First-principles data

Calculations on monoclinic NbUCsO6 in No. 14 with r2SCAN+U yield a volume of 19.0 Å³ per atom. Experimentally, it has a volume of 18.50 Å³/atom (diffraction).
Calculations on Li2Y2CdTe5 in P3m1 with r2SCAN+rVV10 yield a volume of 29.7 Å³ per atom.